| Compound | Space group | Case | Theory | Remark | Result | measured |
|---|---|---|---|---|---|---|
| tetragonal KLaHf2O6 | P4/mmm, #123 | - | DFT-PBEsol | - | average volume per atom 13.6 Å^3/atom | - |
| cubic SnC7 | P-43m, #215 | - | DFT-PBE | without LO-TO splitting | highest phonon wavenumber at q = 0 (without LO–TO splitting) 1149 cm^-1 | - |
| trigonal Hg2SSe | P3m1, #156 | biaxial ε_∥ = -3.6%, (0001) plane | PET-MAD-S 1.6 (machine-learned potential) | - | average volume per atom 26.8 Å^3/atom | - |
| triclinic copper tungstate | P-1, #2 | - | DFT-HSE06 | - | total magnetic moment per atom 0.17 μB/atom | - |
| L12 Pt3Fe | Pm-3m, #221 | - | revPBE | not the ground state; doubtful: it includes the strain energy of another functional's geometry | E_form -0.23 eV/atom | formation enthalpy -82.6 kJ/mol (give or take 0.024) |
| orthorhombic HfSn3O8 | Pmmm, #47 | - | SevenNet-l3i5 (machine-learned potential) | - | average volume per atom 11.2 Å^3/atom | - |
| monoclinic Li4NbCu3O8 | C2/m, #12 | - | PBE+U | - | N(E) within ~0.4 eV of E_F 0.174 states/eV per atom; spin polarization around the Fermi energy 2.33 %; highest spin moment of any atom 0.800 Bohr magnetons | - |
| Sr2PbSnO6 | I4/m | - | DFT-r2SCAN | - | calculated minimum vertical band gap 1.345 eV | - |
| orthorhombic Au2ClI | Amm2, #38 | - | rev-vdW-DF2 | - | E_form -0.02 eV/atom | - |
| orthorhombic InAlAsBi | Pmm2, #25 | - | PET-OMat-S (machine-learned potential) | - | average volume per atom 31.3 Å^3/atom | - |
| perovskite rubidium manganese fluoride | - | biaxial ε_∥ = +0.8%, (001) plane | CHGNet 0.3.0+D3(BJ) (machine-learned potential) | - | strain energy E_s 0.852 meV atom⁻¹; mean in-plane stress (negative in compression) 0.935 GPa | - |
| monoclinic hexabromodisilane | C2/m, #12 | - | r²SCAN+D3(BJ) | - | calculated minimum vertical band gap 4.580 eV | - |